Relaxed structures from a DFT study of interstitial Ti in SnO2 (P42/mnm)

They can include metastable forms and reference structures, such as a clean host or a free molecule. Learned potentials proposed many of the starting structures, and made any amorphous part.

A periodic cell (O48Sn24Ti, charge +2), relaxed in HSE06 with forces of up to 0.12 eV/Å left:
73
Lattice="9.5187 0 0 0 9.5187 0 0 0 9.6027" pbc="T T T"
Ti 2.401 0.004 0.004
Sn 9.213 0.061 0
O 6.309 1.496 0
O 3.346 3.312 0
O 8.114 3.268 0
Sn 4.805 4.769 0
Sn 9.5 4.754 0
O 1.437 6.211 0
O 6.189 6.259 0
O 3.423 7.913 0
O 7.988 8.038 0
O 3.702 0.801 1.435
O 1.084 8.721 1.433
Sn 7.153 2.445 1.635
Sn 2.415 2.547 1.648
O 0.952 3.919 1.618
O 5.722 3.874 1.6
O 3.832 5.603 1.62
O 8.583 5.651 1.601
Sn 2.369 6.975 1.649
Sn 7.153 7.079 1.635
O 8.551 0.923 1.66
O 5.752 8.599 1.66
Sn 0.057 0.018 3.206
O 1.479 1.498 3.16
O 6.139 1.485 3.168
O 3.385 3.281 3.237
O 8.079 3.274 3.233
Sn 4.814 4.768 3.23
Sn 9.489 4.756 3.231
O 1.399 6.241 3.238
O 6.225 6.249 3.232
O 3.305 8.026 3.16
O 8.165 8.039 3.168
Sn 4.725 9.508 3.204
O 3.783 0.874 4.802
O 8.597 0.894 4.803
Sn 7.114 2.322 4.802
Sn 2.378 2.376 4.801
O 0.947 3.847 4.801
O 5.732 3.842 4.801
O 3.838 5.678 4.803
O 8.57 5.681 4.802
Sn 2.407 7.149 4.802
Sn 7.188 7.202 4.801
O 5.705 8.63 4.8
O 1.001 8.652 4.8
Sn 0.058 0.017 6.398
O 1.48 1.497 6.442
O 6.138 1.485 6.435
O 3.385 3.282 6.366
O 8.079 3.275 6.37
Sn 4.814 4.768 6.373
Sn 9.489 4.757 6.372
O 1.4 6.243 6.366
O 6.225 6.249 6.37
O 3.305 8.028 6.443
O 8.166 8.039 6.434
Sn 4.726 9.507 6.397
O 8.551 0.924 7.944
O 5.753 8.599 7.938
Sn 7.153 2.446 7.967
Sn 2.414 2.547 7.955
O 0.951 3.919 7.982
O 5.722 3.875 8.001
O 3.832 5.605 7.985
O 8.583 5.651 8.003
Sn 2.369 6.979 7.956
Sn 7.153 7.079 7.967
O 3.705 0.802 8.173
O 1.083 8.722 8.167
O 1.36 1.607 9.602
Sn 5.103 9.46 9.601

A periodic cell (O48Sn24Ti, charge +2), relaxed in DD-RSH-CAM with forces of up to 0.16 eV/Å left:
73
Lattice="9.5187 0 0 0 9.5187 0 0 0 9.6027" pbc="T T T"
Ti 2.401 0.005 0.006
Sn 9.202 0.049 0
O 6.332 1.49 0
O 1.373 1.596 -0.001
O 3.326 3.322 0.001
O 8.101 3.286 0
Sn 4.802 4.766 0
Sn 9.502 4.759 0
O 1.456 6.201 -0.001
O 6.203 6.24 0
O 3.409 7.924 0
O 7.968 8.041 0
O 3.715 0.799 1.426
O 1.07 8.723 1.423
Sn 7.155 2.448 1.635
Sn 2.407 2.543 1.647
O 0.939 3.909 1.616
O 5.709 3.864 1.601
O 3.844 5.614 1.619
O 8.596 5.662 1.602
Sn 2.376 6.98 1.647
Sn 7.15 7.076 1.635
O 8.561 0.928 1.655
O 5.744 8.594 1.654
Sn 0.05 0.023 3.208
O 1.486 1.493 3.163
O 6.153 1.478 3.168
O 3.367 3.29 3.232
O 8.068 3.286 3.231
Sn 4.809 4.767 3.229
Sn 9.494 4.757 3.229
O 1.417 6.233 3.232
O 6.236 6.238 3.231
O 3.298 8.032 3.163
O 8.151 8.046 3.168
Sn 4.732 9.503 3.206
O 3.799 0.881 4.802
O 8.604 0.906 4.803
Sn 7.113 2.328 4.801
Sn 2.38 2.377 4.801
O 0.937 3.841 4.8
O 5.717 3.838 4.801
O 3.848 5.683 4.802
O 8.586 5.687 4.802
Sn 2.405 7.148 4.802
Sn 7.189 7.196 4.801
O 0.986 8.644 4.8
O 5.699 8.618 4.799
Sn 0.052 0.021 6.396
O 1.487 1.492 6.439
O 6.152 1.479 6.435
O 3.367 3.29 6.372
O 8.068 3.287 6.371
Sn 4.808 4.768 6.374
Sn 9.495 4.757 6.373
O 1.418 6.234 6.371
O 6.236 6.237 6.372
O 3.299 8.033 6.439
O 8.151 8.045 6.434
Sn 4.734 9.503 6.394
O 8.56 0.93 7.949
O 5.745 8.595 7.944
Sn 7.156 2.449 7.967
Sn 2.407 2.542 7.956
O 0.939 3.908 7.984
O 5.709 3.864 8
O 3.844 5.616 7.987
O 8.596 5.662 8.002
Sn 2.376 6.984 7.957
Sn 7.15 7.076 7.967
O 3.718 0.8 8.183
O 1.069 8.723 8.175
Sn 5.113 9.473 9.601
